First-principles data

anti-NiAs-type NbN, -1.6% uniaxial strain along [0001] by r2SCAN+rVV10 => density of states within about 0.2 eV of the Fermi level 0.185 states/eV per atom, mean Fermi velocity 4.864 10⁵ m/s, energy relative to the unstrained cell 5.440 meV/atom, uniaxial stress, positive in tension -9.895 GPa
trigonal VTaCSe2 (P3m1) by rVV10 => density of states within about 0.2 eV of the Fermi level 0.245 states/eV per atom, shear modulus (Hill average) 42.85 GPa, Young's modulus (Hill average) 106.4 GPa, elastic constant C11 234.0 GPa, elastic constant C12 51.00 GPa, elastic constant C13 20.86 GPa
hcp Cd by DFT-r2SCAN (remark: doubtful) => density of states within about 0.2 eV of the Fermi level 0.214 states/eV per atom, mean Fermi velocity 13.77 10⁵ m/s
trigonal Al2TaC3 (P-3m1), -1% biaxial strain in the (10-10) plane by DFT-r2SCAN => density of states within about 0.2 eV of the Fermi level 0.280 states/eV per atom, energy relative to the unstrained cell 3.056 meV/atom, mean in-plane stress, positive in tension -4.923 GPa
tetragonal RuAu (P4/nmm), on the lattice of NiAu by DFT-HSE06 (remark: doubtful: it relaxed to a cell whose proportions differ from the given one's by over 8%) => density of states within about 0.2 eV of the Fermi level 0.735 states/eV per atom, mean Fermi velocity 4.639 10⁵ m/s
tetragonal FePdNi (I4mm) by DFT-PBEsol => density of states within about 0.2 eV of the Fermi level 0.769 states/eV per atom, mean Fermi velocity 3.970 10⁵ m/s, spin polarisation near the Fermi level -55.88 %, shear modulus (Hill average) 86.18 GPa, Young's modulus (Hill average) 226.9 GPa, elastic constant C11 345.7 GPa
orthorhombic NiSn2 (Pnnm) by DFT-r2SCAN => density of states within about 0.2 eV of the Fermi level 0.397 states/eV per atom
orthorhombic PdSbSe (Pmn21) by rev-vdW-DF2 => density of states within about 0.2 eV of the Fermi level 0.499 states/eV per atom
tetragonal TaNb5In2 (I4/mmm) by DFT-r2SCAN => density of states within about 0.2 eV of the Fermi level 0.557 states/eV per atom
trigonal GaAl5 (P-3m1) by DFT-PBEsol => density of states within about 0.2 eV of the Fermi level 0.390 states/eV per atom, Drude plasma energy (mean over directions) 11.54 eV, Drude plasma energy (in the basal plane) 11.41 eV, Drude plasma energy (along c) 11.80 eV, resistivity times mean free path, ρλ (mean over directions) 5.462 10⁻¹⁶ Ω m², resistivity times mean free path, ρλ (in the basal plane) 5.523 10⁻¹⁶ Ω m²
tetragonal MgCu2SnS4 (P-42m), on the lattice of MgCu2SnSe4 by DFT-PBEsol => density of states within about 0.2 eV of the Fermi level 0.219 states/eV per atom
tetragonal TiMg (P4/nmm) by DFT-r2SCAN => density of states within about 0.2 eV of the Fermi level 0.519 states/eV per atom, Drude plasma energy (mean over directions) 3.561 eV, Drude plasma energy (in the basal plane) 3.968 eV, Drude plasma energy (along c) 2.563 eV, resistivity times mean free path, ρλ (mean over directions) 21.12 10⁻¹⁶ Ω m², resistivity times mean free path, ρλ (in the basal plane) 16.49 10⁻¹⁶ Ω m²
MgLaNiSi2 (I-4m2), on the lattice of MgLaPdSi2 by DFT-r2SCAN => density of states within about 0.2 eV of the Fermi level 0.303 states/eV per atom, Drude plasma energy (along c) 3.168 eV, resistivity times mean free path, ρλ (mean over directions) 21.96 10⁻¹⁶ Ω m², resistivity times mean free path, ρλ (in the basal plane) 20.91 10⁻¹⁶ Ω m², resistivity times mean free path, ρλ (along c) 24.41 10⁻¹⁶ Ω m²
Fe3Ge (Fm-3m), +3% biaxial strain in the (110) plane, other dimensions held by DFT (LDA) => density of states within about 0.2 eV of the Fermi level 0.955 states/eV per atom, mean Fermi velocity 2.701 10⁵ m/s, spin polarisation near the Fermi level -22.81 %, largest spin moment on one atom 2.536 μB [measured: unstrained Fe3Ge (Pm-3m): ordered moment = 2.2 μB (for Fe, magnetization and Mossbauer spectroscopy)]
orthorhombic Sr2CuO3 (Immm), -2% uniaxial strain along [001] by DFT-HSE06 => density of states within about 0.2 eV of the Fermi level 0.085 states/eV per atom, energy relative to the unstrained cell 3.195 meV/atom, uniaxial stress, positive in tension -3.651 GPa
orthorhombic TaNbAsP (Pmm2), -1% biaxial strain in the (001) plane by DFT-PBEsol => density of states within about 0.2 eV of the Fermi level 0.107 states/eV per atom, energy relative to the unstrained cell 3.984 meV/atom, mean in-plane stress, positive in tension -3.808 GPa
cubic VW (Fd-3m), +1.5% biaxial strain in the (111) plane, other dimensions held by DFT-PBEsol => density of states within about 0.2 eV of the Fermi level 0.923 states/eV per atom, mean Fermi velocity 5.007 10⁵ m/s, energy relative to the unstrained cell 11.25 meV/atom, mean in-plane stress, positive in tension 7.986 GPa
D022 MoNi3 (I4/mmm) by DFT-HSE06 => density of states within about 0.2 eV of the Fermi level 0.523 states/eV per atom, mean Fermi velocity 4.521 10⁵ m/s, shear modulus (Hill average) 101.5 GPa, Young's modulus (Hill average) 269.3 GPa, elastic constant C11 352.0 GPa, elastic constant C12 234.3 GPa
LaCo3Pd2 (Cmmm) by DFT-HSE06 (remark: doubtful: the cells may be in different spin or electronic states, so their differences needn't come from the stated change) => density of states within about 0.2 eV of the Fermi level 0.314 states/eV per atom, spin polarisation near the Fermi level -15.54 %, largest spin moment on one atom 2.178 μB
trigonal VMoN (P31m) by revTPSS => density of states within about 0.2 eV of the Fermi level 0.774 states/eV per atom
tetragonal Mo4Al3 (I4/mmm) by vdW-DF-cx => density of states within about 0.2 eV of the Fermi level 0.635 states/eV per atom
orthorhombic Ti2TaCu3 (Pmmm) by HSE12s (remark: doubtful: it relaxed to a cell whose proportions differ from the given one's by over 8%) => density of states within about 0.2 eV of the Fermi level 0.716 states/eV per atom
tetragonal Ti5ZnAl4 (P4/mmm) by vdW-DF3-opt2 => density of states within about 0.2 eV of the Fermi level 0.944 states/eV per atom
NbTi2Mo5 (I4/mmm), on the lattice of NbW2Mo5 by r2SCAN+SOC => density of states within about 0.2 eV of the Fermi level 1.057 states/eV per atom